Calculated properties

Task: estimate the r²SCAN+SOC result for TaIn in P2₁3.
Answer: average volume per atom 20.0 Å3/atom

Task: estimate the PET-MAD-S 1.6 (machine-learned potential) result for AgZnGaSe₃ in Cm.
Answer: E_f -0.63 eV/atom

Q: What does DFT (r2SCAN) give for Lu2Si2O7 in C2/m?
A: The average volume per atom is 12.5 Å3/atom.
In the lab, it shows a volume of 12.51 Å³/atom (293 K, diffraction).

Q: What does DFT (r2SCAN) give for Li₄Co in I4/m?
A: The E_f is 0.21 eV/atom.